Calculated properties

hcp titanium, +1.5% uniaxial strain along [1-100] by LDA (remark: without LO-TO splitting) -> maximum zone-center phonon frequency (no LO-TO splitting) 202 cm-1
zinc-blende ZnSe (F-43m), +3% biaxial strain in the (111) plane, other dimensions held by PBE (remark: without LO-TO splitting) -> maximum zone-center phonon frequency (no LO-TO splitting) 183 cm-1 [experimental value: unstrained ZnSe (zinc blende, F-43m): highest zone-centre phonon 205 cm⁻¹ (powder, 300 K, Raman scattering)]
monoclinic Ga₄Al₂N₅Sb (Pm) by PBEsol (remark: without LO-TO splitting) -> maximum zone-center phonon frequency (no LO-TO splitting) 704 cm-1
LuTiNbAl (Pmm2) by PET-MAD-S 1.6 (machine-learned potential) (remark: without LO-TO splitting) -> maximum zone-center phonon frequency (no LO-TO splitting) 287 cm-1
CdZnSSe (P3m1), at 4 GPa by PBE (remark: without LO-TO splitting) -> maximum zone-center phonon frequency (no LO-TO splitting) 328 cm-1
cubic ordered Si₀.₁₂₅Ge₀.₈₇₅ (P4̄3m), +1% biaxial strain in the (110) plane by r2SCAN (remark: without LO-TO splitting) -> maximum zone-center phonon frequency (no LO-TO splitting) 384 cm-1
Ni2AlGe (Fm-3m) by PET-OMat-S (machine-learned potential) (remark: without LO-TO splitting) -> maximum zone-center phonon frequency (no LO-TO splitting) 284 cm-1
tetragonal ordered TlBr₀.₅I₀.₅ (P4/mmm) by PET-MAD-S 1.6 (machine-learned potential) (remark: without LO-TO splitting) -> maximum zone-center phonon frequency (no LO-TO splitting) 90 cm-1
ordered GaTe₀.₅Se₀.₅, freestanding sheet, +2% biaxial strain in its plane by revPBE (remark: without LO-TO splitting) -> maximum zone-center phonon frequency (no LO-TO splitting) 265 cm-1
orthorhombic Ga₃RuC₄ (Immm) by MACE-MPA-0 (machine-learned potential) (remark: without LO-TO splitting) -> maximum zone-center phonon frequency (no LO-TO splitting) 899 cm-1
tetragonal SrHfSb₂S₂ (P4mm) by PBEsol (remark: without LO-TO splitting) -> maximum zone-center phonon frequency (no LO-TO splitting) 284 cm-1
cubic HfSiO₄ (hafnium silicate) (F4̄3m), -2.4% biaxial strain in the (001) plane, other dimensions held by PBE (remark: without LO-TO splitting) -> maximum zone-center phonon frequency (no LO-TO splitting) 1132 cm-1 [experimental value: unstrained HfSiO4 (I41/amd): highest zone-centre phonon 1018 cm⁻¹ (Raman spectroscopy)]